VH₄O₂Cl₂ (space group C2/m, monoclinic) by r²SCAN (remark: not the ground state) -> a 7.241 angstrom, b 8.786 angstrom, cell length c 3.628 angstrom
BiCo₃La₃ (space group P6₃/m, hexagonal) by r²SCAN -> a 9.689 angstrom, cell length c 4.394 angstrom, mass per unit volume 7.461 g/cm³, mean nearest-neighbour distance 2.685 angstrom, minimum interatomic distance 2.287 angstrom
SiC₂N₄ (space group Pn3̄m, cubic), Ir_{Si}, 1 of 8 replaced by r²SCAN -> a 6.703 angstrom, average distance from the dopant site to its 4 nearest neighbors 1.901 angstrom, change in average atomic volume 2.796 %
TaFe2Sn (space group Fm-3m), Sb substituting for Sn, 1 in 8 by r²SCAN (remark: not the ground state) -> a 6.186 angstrom, average distance from the dopant site to its 8 nearest neighbors 2.659 angstrom, change in average atomic volume -0.400 %
CsYbS2 (space group R-3m) by HSE -> a 4.012 angstrom, cell length c 24.01 angstrom, mass per unit volume 5.507 g/cm³, mean nearest-neighbour distance 2.907 angstrom, minimum interatomic distance 2.722 angstrom [expt.: a = 4.022, c = 23.914 Å]
Ca3SiO (space group Imma), Ti substituting for Ca (11-fold site), 8.33% Ti by r²SCAN -> a 6.660 angstrom, b 9.109 angstrom, cell length c 6.666 angstrom, average distance from the dopant site to its 2 nearest neighbors 2.124 angstrom, change in average atomic volume -2.502 %
Mo₂C (dimolybdenum carbide) (space group P3̄1m, trigonal), Au_{Mo}, 1 of 18 replaced by r²SCAN -> a 5.217 angstrom, cell length c 4.791 angstrom, average distance from the dopant site to its 3 nearest neighbors 2.265 angstrom, change in average atomic volume 1.079 %
Sn₂Pb₃S₃Se₂ (space group Cm, monoclinic) by r²SCAN -> a 7.331 angstrom, b 4.241 angstrom, cell length c 17.49 angstrom
Co₈Nb₃Ti (space group P3m1, trigonal), Sn_{Nb} (next to 12 Co and 4 Nb), 1 of 9 replaced by r²SCAN (remark: doubtful) -> a 4.787 angstrom, cell length c 7.795 angstrom, average distance from the dopant site to its 16 nearest neighbors 2.854 angstrom, change in average atomic volume 0.223 %
Zr2Pd9Ga (space group P4/mmm), Hf substituting for Zr, 1 in 4 by r²SCAN -> a 3.971 angstrom, cell length c 11.81 angstrom, average distance from the dopant site to its 12 nearest neighbors 2.808 angstrom, change in average atomic volume -0.213 %
NiScLiSi (space group F4̄3m, cubic) by r²SCAN -> a 5.938 angstrom
TaW4N5 (space group P-6m2), O substituting for N (site 1 of 3), 1 in 20 by r²SCAN -> a 2.875 angstrom, cell length c 14.53 angstrom, average distance from the dopant site to its 6 nearest neighbors 2.325 angstrom, change in average atomic volume 0.980 %
Zr2Ti2GeSi (space group P4mm), In substituting for Si, 1 in 4 by r²SCAN -> a 3.845 angstrom, cell length c 7.427 angstrom, average distance from the dopant site to its 9 nearest neighbors 2.855 angstrom, change in average atomic volume 2.360 %
SnGe2Te3 (space group Cm) by r²SCAN -> a 7.907 angstrom, b 4.279 angstrom, cell length c 21.18 angstrom
Ti₃Ge₂ (space group P4/mbm, tetragonal) by r²SCAN -> a 6.770 angstrom, cell length c 3.497 angstrom, mass per unit volume 5.986 g/cm³, mean nearest-neighbour distance 2.580 angstrom, minimum interatomic distance 2.550 angstrom
MnCaF₆ (space group P312, trigonal), Bi_{Ca}, 1 of 6 replaced by r²SCAN -> a 5.094 angstrom, cell length c 4.867 angstrom, average distance from the dopant site to its 6 nearest neighbors 2.272 angstrom, change in average atomic volume 1.274 %